Simulation summary

trigonal Cs$_{2}$MoBr$_{6}$ [P$\bar{3}$m1] / PBEsol / density of states within about 0.4 eV of the Fermi energy: 0.406 states/eV per atom / degree of spin polarisation around E$_{F}$: 99.34 % / highest spin moment of any atom: 1.595 μB
tetragonal YbPdPtPb [P4/mmm], 2/2 SL / MACE-MPA-0 (machine-learned potential) / average volume per atom: 20.4 Å^3/atom
orthorhombic Hf$_{2}$Ir$_{3}$Ni$_{3}$ [Pmmm] / r2SCAN / average volume per atom: 14.1 Å^3/atom
Sb2SSe2, sheet, two layers, parallel, Se over Se / HSE03 / IP: 5.50 eV
Rh4CuAl3 [Pmmm] / MACE-MPA-0 (machine-learned potential) / bulk modulus K: 193 GPa
monoclinic PdCuTe$_{2}$Se$_{2}$ [P2/m], 1/1 SL / r2SCAN / heat of formation: -0.14 eV/atom
MnPtNi6 [P4/mmm], 2 + 2 superlattice / PBEsol / average volume per atom: 11.2 Å^3/atom
orthorhombic TiMnV$_{4}$Mo$_{2}$ [Pmmm], 1/1 SL / PET-OMat-S (machine-learned potential) / bulk modulus K: 186 GPa
orthorhombic YSi$_{3}$ [Cmcm] / r2SCAN+SOC / average volume per atom: 19.0 Å^3/atom
monoclinic RbHTe [P2$_{1}$/m] / HSE06 / average volume per atom: 35.8 Å^3/atom
3R-TaS2 [R3m] / rVV10 / average volume per atom: 20.0 Å^3/atom [measured: TaS2 (Fmm2): volume = 35.06 Å³/atom (diffraction)]
tetragonal NbRu$_{2}$Al [P4/mmm] / PBEsol / heat of formation: -0.58 eV/atom
monoclinic Sc$_{2}$AlGaN$_{4}$ [Pm], 3/3 SL / r2SCAN (remark: doubtful) / m$_{h}$* (harmonic average over directions): 1.837 m_0
tetragonal MgCdY$_{6}$Al$_{4}$ [P4/mmm], 1/1 SL / r2SCAN / average volume per atom: 24.5 Å^3/atom
monoclinic HfZrNb$_{4}$N$_{2}$ [P2$_{1}$/m], 2/2 SL / PBEsol / density of states within about 0.4 eV of the Fermi energy: 0.782 states/eV per atom
hexagonal Ti$_{6}$AlSn [P$\bar{6}$m2], 1/1 SL / PET-MAD-S 1.6 (machine-learned potential) / bulk modulus K: 109 GPa
SrFeO2 [Cmcm] / r2SCAN / mass density: 4.870 g/cc / avg. NN distance r$_{NN}$: 2.092 Å / lattice parameter a: 3.624 Å / b-axis length: 16.63 Å / c lattice constant: 3.970 Å / average bond length from Fe to its 4 closest atoms: 1.984 Å
Sr2Ag2Bi2Se3S3 [P-1], 2 + 2 superlattice / SevenNet-0+D3(BJ) (machine-learned potential) / average volume per atom: 25.1 Å^3/atom
monoclinic CoPdB$_{2}$ [P2$_{1}$/c], 2/2 SL / r2SCAN / bulk modulus K: 257 GPa
rhombohedral CsScO$_{2}$ [R$\bar{3}$m] / PBEsol+U / theoretical energy band gap: 2.19 eV
Ni3Pd3Cd2 [P-6m2], 1 + 1 superlattice / MACE-MPA-0 (machine-learned potential) / Debye temperature (elastic): 279.2 K
HfZrSe2Te2 [P-3m1], 2 + 2 superlattice / rev-vdW-DF2 / heat of formation: -1.10 eV/atom
triclinic ZrTiCl$_{4}$Br$_{4}$ [P$\bar{1}$], 2/2 SL / HSE06+D3 / mass density: 3.237 g/cc / avg. NN distance r$_{NN}$: 2.407 Å / lattice parameter a: 6.424 Å / c lattice constant: 12.25 Å / average bond length from Zr to its 6 closest atoms: 2.539 Å / average bond length from Ti to its 6 closest atoms: 2.419 Å
PbFCl-type lanthanum fluoroselenide / HSE06 / heat of formation: -3.25 eV/atom
orthorhombic La$_{2}$ZnCdSi$_{2}$ [Imm2], 1/1 SL / PET-MAD-S 1.6 (machine-learned potential) / shear modulus (VRH average): 35.16 GPa / Young's modulus (Voigt–Reuss–Hill average): 89.02 GPa / maximum zone-centre vibrational frequency of the computational cell: 270.2 1/cm / Poisson's ratio from the Hill-averaged bulk and shear moduli: 0.266 / longitudinal wave velocity of the polycrystalline aggregate: 4.307 km/s / S-wave velocity of the polycrystalline material: 2.433 km/s
rhombohedral Y$_{3}$Sc$_{3}$Zn$_{2}$N$_{2}$ [R$\bar{3}$m], 1/1 SL / HSE06 / density of states within about 0.4 eV of the Fermi energy: 0.556 states/eV per atom
tetragonal ScIr$_{2}$Ge [I4/mmm] / r2SCAN / mass density: 13.75 g/cc / avg. NN distance r$_{NN}$: 2.722 Å / lattice parameter a: 4.143 Å / c lattice constant: 7.064 Å / average bond length from Ge to its 12 closest atoms: 2.791 Å
monoclinic SrCaAu$_{2}$Zn$_{2}$ [P2$_{1}$/c], 2/2 SL / HSE06 / theoretical energy band gap: 0.00 eV
L12 TiCo$_{3}$ [Pm$\bar{3}$m] / SOGGA / heat of formation: -0.28 eV/atom
orthorhombic SnPbO$_{2}$ [Pmm2], 3/3 SL / rev-vdW-DF2 / average volume per atom: 19.2 Å^3/atom
tetragonal Al$_{6}$BiSbTe$_{4}$ [P4/nmm], 2/2 SL / BEEF-vdW / density of states within about 0.4 eV of the Fermi energy: 0.355 states/eV per atom
trigonal Sc$_{2}$CuAl$_{3}$ [P3m1] / OFR2 / average volume per atom: 17.5 Å^3/atom